First-principles data

We ran DFT (LDA) on B2 MgLa and found that its atomic volume is 30 Å³ per atom. Experimentally, MgLa (Pm-3m) has a volume of 31.05 Å³/atom (diffraction).